Simulation summary

compound, symmetry, case, expt., method, remark, result
NaLuTe2 (sodium lutetium telluride), "P3m1, trigonal", "P3m1 ordering, 38% unlike pairs", -, PET-OMAD-S (machine-learned potential), -, volume 29.7 Å^3/atom
CdHgS2, Pmc21, -, -, PBEsol, -, volume 25.0 Å^3/atom
InGaTeS, Cm, Cm order with 50% unlike pairs, -, M06-2X, -, calculated bandgap 3.34 eV
Hf-Ti-Rh compound HfTiRh6, "P4/mmm, tetragonal", "+2.4% (001) biaxial strain, out-of-plane dimension fixed", -, PBEsol, -, density of states within about 0.2 eV of the Fermi energy 0.989 states/eV per atom; energy difference ΔE with respect to the unstrained lattice 27.12 meV/atom; average in-plane stress (tensile positive) 11.86 GPa
perovskite RbUO3, -, -, "ordered moment 0.2 μB (for U, low-temperature neutron powder diffraction)", HSE06, -, maximum local spin moment 0.879 μB
Al3As2Sb, "Immm, orthorhombic", -, -, r²SCAN, -, unit-cell parameter a 3.720 angstrom; length of lattice vector b 5.453 angstrom; c-axis length 11.82 angstrom; mass density 4.885 g/cm³; mean distance to the closest neighbouring atom 2.600 angstrom
Pb4SnS4Te, "I4mm, tetragonal", uniaxial strain ε = +0.5% along [100], -, r²SCAN, doubtful, directional harmonic mean hole mass ⟨1/mh*⟩⁻¹ 0.327 m₀
Ta-W-Co compound TaWCo6, "I4mm, tetragonal", -, -, EAM (force field), -, B0 210 GPa
PbH4O2Br2, "C2/m, monoclinic", -, -, PBEsol, -, mass density 3.619 g/cm³; mean distance to the closest neighbouring atom 1.449 angstrom; c-axis length 4.353 angstrom; β (conventional cell) 112.8 °; average Pb-site bond length (2 nearest neighbors) 2.502 angstrom
GeSc2S2Te2, "Pmm2, orthorhombic", at a pressure of 0.5 GPa, -, LDA, doubtful, density of states within about 0.4 eV of the Fermi energy 0.128 states/eV per atom
C22H8NiO6S12, P21/c, at 1.5 GPa, -, r²SCAN+D3(BJ), -, directional harmonic mean hole mass ⟨1/mh*⟩⁻¹ 1.455 m₀
LaY3Ag4O4 (lanthanum yttrium silver oxide), "I4mm, tetragonal", ε_biax = -2% in the (100) plane, -, r²SCAN, -, volume 18.5 Å^3/atom